DFT results

## matlockite (PbFCl), +3% (001) biaxial strain
GW (G0W0@PBE) results
calculated E$_{g}$ (direct): 4.784 eV
expt.: unstrained PbFCl (P4/nmm): optical gap = 4.59 eV (single crystal, transmission edge)

## MnSi (manganese monosilicide) (space group No. 194)
MACE-MPA-0 (machine-learned potential) results
formation enthalpy: 0.25 eV/atom
expt.: MnSi (P213): formation enthalpy = -58.8 kJ/mol, or -0.305 eV/atom (298 K)